First-principles data

Compound, Symmetry, System, Theory, Result, expt.
WNi6Zn, #123, +1% isotropic strain within the (001) plane, PET-OMat-S (machine-learned potential), average volume per atom 12 Å³/atom, -
ScTiB4, #71, -, PBEsol, ΔE_f -1.0 eV atom⁻¹, -
Nb3VO10, #6, -, r2SCAN+D3(BJ), ΔE_f -2.7 eV atom⁻¹, -
pyrite-type magnesium peroxide, -, -, HSE03, calculated band gap 6.0 eV, "MgO2 (Pa-3): optical gap = 4.41 eV (nanostructure, UV-Vis absorption)"